First-principles data

Q: What does r²SCAN give for Co₂Y₂LaB₂O₃ (I4/mmm)?
A: The a is 3.524 angstrom, the unit cell dimension c is 20.29 angstrom, the ρ_calc is 6.645 g/cc and the ⟨dNN⟩ is 2.069 angstrom.

Q: What does r2SCAN+D3(BJ) give for TaZr₂S₅Te (Cm) (under biaxial strain of -1% in the (001) plane)?
A: The a is 18.57 angstrom, the b lattice parameter is 3.552 angstrom, the unit cell dimension c is 6.252 angstrom, the ρ_calc is 5.243 g/cc, the ⟨dNN⟩ is 2.535 angstrom and the d_min(Te–first shell) is 2.886 angstrom.

Task: estimate the r²SCAN result for RhIr₃La₂Ge₄ (P4̄m2) (at p = 5 GPa).
Answer: a 4.253 angstrom, unit cell dimension c 10.04 angstrom, ρ_calc 11.41 g/cc, ⟨dNN⟩ 2.617 angstrom, d_min(Ir–first shell) 2.442 angstrom and maximum first-shell bond length around iridium 2.488 angstrom

Q: What does r²SCAN give for Zn₄TeSSe₂ (Cm) (-1.2% strain applied along the [010] axis)?
A: The a is 13.27 angstrom, the b lattice parameter is 7.969 angstrom, the unit cell dimension c is 9.645 angstrom, the ρ_calc is 5.190 g/cc, the ⟨dNN⟩ is 2.411 angstrom and the d_min(Se–first shell) is 2.423 angstrom.

Q: What does PBEsol give for LaRbSe₂ (R3̄m)?
A: The a is 4.411 angstrom, the unit cell dimension c is 23.53 angstrom, the ρ_calc is 4.803 g/cc and the ⟨dNN⟩ is 3.115 angstrom.
In experiments on it, a = 4.431, c = 23.71 Å (153 K, X-ray diffraction).

Q: What does r²SCAN give for Y₄SiO₈ (C2/m)?
A: The a is 13.71 angstrom, the b lattice parameter is 3.328 angstrom, the unit cell dimension c is 9.832 angstrom, the ρ_calc is 4.784 g/cc, the ⟨dNN⟩ is 2.025 angstrom and the β (conventional cell) is 127.7 degrees.

Task: estimate the r2SCAN+rVV10 result for MnCrO₂F₂ (Cmmm).
Answer: a 6.124 angstrom, b lattice parameter 6.708 angstrom, unit cell dimension c 3.056 angstrom, ρ_calc 4.680 g/cc and ⟨dNN⟩ 1.905 angstrom

Task: estimate the r²SCAN result for Co₂Nb₂GeSi (Pmc2₁) (at p = 16 GPa).
Answer: a 3.600 angstrom, b lattice parameter 6.923 angstrom, unit cell dimension c 6.131 angstrom, ρ_calc 8.789 g/cc, ⟨dNN⟩ 2.359 angstrom and d_min(Nb–first shell) 2.575 angstrom

Task: estimate the HSE06 result for Cu₂SrGeS₄ (P3₂21) (+1.5% strain applied along the [112̄0] axis).
Answer: a 6.170 angstrom, unit cell dimension c 15.24 angstrom, ρ_calc 4.083 g/cc, ⟨dNN⟩ 2.355 angstrom, d_min(Sr–first shell) 3.114 angstrom and maximum first-shell bond length around strontium 3.920 angstrom
In the lab, unstrained Cu2SrGeS4 (trigonal) shows a density of 4 g/cm³ (directly measured, not X-ray).

Task: estimate the r²SCAN result for Ru₂MoNb₃ (P4/mmm) (-0.75% strain applied along the [001] axis).
Answer: a 3.195 angstrom, unit cell dimension c 9.434 angstrom, ρ_calc 9.945 g/cc, ⟨dNN⟩ 2.729 angstrom, d_min(Mo–first shell) 2.735 angstrom and maximum first-shell bond length around molybdenum 2.735 angstrom

Task: estimate the r²SCAN result for Pb₂CGe (R3m).
Answer: a 4.092 angstrom, unit cell dimension c 20.85 angstrom, ρ_calc 8.221 g/cc, ⟨dNN⟩ 2.426 angstrom, d_min(Ge–first shell) 2.661 angstrom and maximum first-shell bond length around germanium 2.772 angstrom

Task: estimate the HSE06 result for YF3 (P63/mmc).
Answer: a 3.930 angstrom, unit cell dimension c 6.935 angstrom, ρ_calc 5.223 g/cc and ⟨dNN⟩ 2.264 angstrom
Experimentally, YF3 (orthorhombic YF3 type, Pnma) has a density of 5.069 g/cm³ (X-ray density, X-ray diffraction).

Q: What does r²SCAN give for Al₅CuCo₄ (R3̄m) (under biaxial strain of +1% in the (0001) plane)?
A: The a is 4.064 angstrom, the unit cell dimension c is 24.63 angstrom, the ρ_calc is 6.139 g/cc, the ⟨dNN⟩ is 2.431 angstrom, the d_min(Co–first shell) is 2.417 angstrom and the maximum first-shell bond length around cobalt is 2.886 angstrom.

Task: estimate the r²SCAN result for OsMnBaO₆ (P312).
Answer: a 5.106 angstrom, unit cell dimension c 5.751 angstrom, ρ_calc 6.119 g/cc, ⟨dNN⟩ 1.988 angstrom, d_min(Os–first shell) 1.930 angstrom and maximum first-shell bond length around osmium 1.930 angstrom

Task: estimate the r²SCAN result for NbTiSb (I4mm).
Answer: a 3.546 angstrom, unit cell dimension c 8.870 angstrom, ρ_calc 7.817 g/cc, ⟨dNN⟩ 2.900 angstrom and shortest interatomic distance involving Nb 2.891 angstrom

Task: estimate the r2SCAN+D3(BJ) result for coronene (C₂₄H₁₂) (at p = 3 GPa).
Answer: a 9.541 angstrom, b lattice parameter 4.452 angstrom, unit cell dimension c 14.80 angstrom, ρ_calc 1.686 g/cc, ⟨dNN⟩ 1.191 angstrom and d_min(C–first shell) 1.076 angstrom
In experiments on C24H12 (P21/c), a = 10.085, b = 4.691 Å (single crystal, 295 K, single-crystal X-ray diffraction, on the paper's own axes).

Q: What does r²SCAN give for FeAc₂NaSe₆ (Fm3̄m)?
A: The a is 10.01 angstrom, the ρ_calc is 6.661 g/cc and the ⟨dNN⟩ is 2.643 angstrom.

Q: What does r²SCAN give for tetragonal IrTi?
A: The a is 2.920 angstrom, the unit cell dimension c is 3.488 angstrom, the ρ_calc is 13.41 g/cc, the ⟨dNN⟩ is 2.703 angstrom, the d_min(Ti–first shell) is 2.703 angstrom and the maximum first-shell bond length around titanium is 2.920 angstrom.
Experiment gives IrTi (P4/mmm) a = 2.915, c = 3.468 Å (tetragonally distorted CsCl type).

Q: What does HSE06 give for AuAg₂RbSe₂ (C2/m)?
A: The a is 10.53 angstrom, the b lattice parameter is 5.951 angstrom, the unit cell dimension c is 6.325 angstrom, the ρ_calc is 5.500 g/cc, the ⟨dNN⟩ is 2.683 angstrom and the β (conventional cell) is 91.39 degrees.

Task: estimate the r²SCAN result for Mn₂VZrHf₂Si₄ (Cm) (+0.8% strain applied along the [010] axis).
Answer: a 9.529 angstrom, b lattice parameter 3.940 angstrom, unit cell dimension c 9.262 angstrom, ρ_calc 7.855 g/cc, ⟨dNN⟩ 2.432 angstrom and d_min(Mn–first shell) 2.222 angstrom

Q: What does r²SCAN give for VMo2S4 (C2/m)?
A: The a is 12.94 angstrom, the b lattice parameter is 3.260 angstrom, the unit cell dimension c is 5.989 angstrom, the ρ_calc is 5.341 g/cc, the ⟨dNN⟩ is 2.407 angstrom and the β (conventional cell) is 114.0 degrees.

Q: What does r²SCAN give for Mg6Pd8SbAs (P2/m)?
A: The a is 7.768 angstrom, the b lattice parameter is 4.489 angstrom, the unit cell dimension c is 7.788 angstrom, the ρ_calc is 7.753 g/cc, the ⟨dNN⟩ is 2.712 angstrom and the β (conventional cell) is 109.7 degrees.

Task: estimate the r2SCAN+rVV10 result for a two-dimensional crystal of PtSeTe.
Answer: a 3.849 angstrom, ⟨dNN⟩ 2.595 angstrom and thickness excluding van der Waals radii 8.779 angstrom

Task: estimate the r²SCAN result for NiPd (Cmcm) (NM calculation).
Answer: a 2.635 angstrom, b lattice parameter 9.732 angstrom, unit cell dimension c 4.013 angstrom, ρ_calc 10.66 g/cc and ⟨dNN⟩ 2.472 angstrom

Q: What does HSE06+D3 give for C₂H₆N₁₀S₂ (P1̄) (under biaxial strain of +1% in the (001) plane)?
A: The a is 5.492 angstrom, the b lattice parameter is 5.882 angstrom, the unit cell dimension c is 7.106 angstrom, the ρ_calc is 1.794 g/cc, the ⟨dNN⟩ is 1.249 angstrom and the d_min(C–first shell) is 1.327 angstrom.

Task: estimate the r²SCAN result for MgIrSrBa (R3m) (under biaxial strain of -1.2% in the (0001) plane).
Answer: a 4.494 angstrom, unit cell dimension c 25.30 angstrom, ρ_calc 4.969 g/cc, ⟨dNN⟩ 2.954 angstrom, d_min(Ba–first shell) 3.359 angstrom and maximum first-shell bond length around barium 3.389 angstrom

Q: What does r²SCAN give for Cu₂PdTe₆ (P3̄1m)?
A: The a is 6.978 angstrom, the unit cell dimension c is 5.134 angstrom, the ρ_calc is 7.662 g/cc, the ⟨dNN⟩ is 2.706 angstrom, the d_min(Cu–first shell) is 2.708 angstrom and the maximum first-shell bond length around copper is 2.708 angstrom.

Task: estimate the r²SCAN result for oP10-iron tetraboride (+1% strain applied along the [010] axis).
Answer: a 4.500 angstrom, b lattice parameter 5.306 angstrom, unit cell dimension c 2.995 angstrom, ρ_calc 4.601 g/cc, ⟨dNN⟩ 1.763 angstrom and d_min(Fe–first shell) 1.994 angstrom
When FeB4 (orthorhombic Pnnm) is measured, a = 4.579, b = 5.298, c = 2.999 Å (single crystal X-ray diffraction, on the paper's own axes).

Q: What does PBEsol give for CuCo₇ (Imm2)?
A: The a is 2.459 angstrom, the b lattice parameter is 15.95 angstrom, the unit cell dimension c is 4.277 angstrom, the ρ_calc is 9.424 g/cc and the ⟨dNN⟩ is 2.427 angstrom.

Q: What does HSE06+D3 give for ZrTiSnS6 (R3) (-1% biaxial strain in the (0001) plane)?
A: The a is 6.136 angstrom, the unit cell dimension c is 18.09 angstrom, the ρ_calc is 3.802 g/cc, the ⟨dNN⟩ is 2.454 angstrom, the d_min(Ti–first shell) is 2.427 angstrom and the maximum first-shell bond length around titanium is 2.429 angstrom.

Task: estimate the r²SCAN result for BiTiO₃ (Pm3̄m).
Answer: a 3.943 angstrom, ρ_calc 8.259 g/cc and ⟨dNN⟩ 2.135 angstrom

Task: estimate the PBE+U result for Ga₂Co₆Gd₃ (Im3̄m).
Answer: a 8.942 angstrom